rhombohedral LiFe2Rh3O8(0001) (#160)
functional: r2SCAN+U
remark: may be polar
surface energy: 1.27 J m-2

rhombohedral Mg5Ta3N8 (#166)
functional: r2SCAN
shear elastic modulus: 157 GPa
Young's modulus: 377 GPa

cubic Y12Ni6Pb (#204)
functional: r2SCAN
cell volume per atom: 24.4 Å^3/atom

K2TeS4 (C2/m), (310) surface
functional: r2SCAN+rVV10
surface energy: 0.38 J m-2

orthorhombic Mn8Ge(113) (#69)
functional: r2SCAN
surface energy: 1.59 J m-2

orthorhombic Cs2AgNbS4 (#70)
functional: AMSET (on r2SCAN's bands)
electron mobility (μe) of the cell's absorber: 0.9 cm²/Vs
hole mobility in the cell: 1.6 cm²/Vs

tetragonal MnNiAl2 (#123)
functional: r2SCAN
maximum local magnetic moment: 3.00 Bohr magnetons
net magnetization: 0.65 T
Fermi-level spin polarization magnitude: 7 %
energy of the lowest non-ferromagnetic order relative to the ferromagnetic state: 11.8 meV per magnetic atom
observed: Ni0.5Mn0.5Al (alloy, Pm-3m): saturation moment per atom = 0.385 μB (4 K, vibrating sample magnetometry)

monoclinic indium tantalate(010)
functional: r2SCAN
VBM depth below vacuum: 7.30 eV

Tl3S2 (Pm)
functional: r2SCAN+rVV10
magnetic moment: 0.00 Bohr magnetons per atom

Cu6I5Br (Cm)
functional: r2SCAN+rVV10
incompressibility: 48 GPa

tetragonal CaAg2GeSe4 (#111)
functional: r2SCAN
incompressibility: 45 GPa

orthorhombic CuScSe2(011) (#62)
functional: r2SCAN+rVV10
surface energy: 0.63 J m-2

C15 ZrW2
functional: r2SCAN
magnetic moment: 0.00 Bohr magnetons per atom

tetragonal MgMnTe2(100) (#115)
functional: r2SCAN+rVV10
surface energy: 0.50 J m-2

monoclinic Pt2SnSb3 (#4)
functional: r2SCAN
mass density: 10.49 g/cm³
energy above the convex hull of competing phases: 46 meV/atom
energy of cohesion: 4.18 eV atom⁻¹
Fermi-level density of states: 0.40 per eV per atom

tetragonal ScAu8 (#139)
functional: r2SCAN
E_f: -0.27 eV atom⁻¹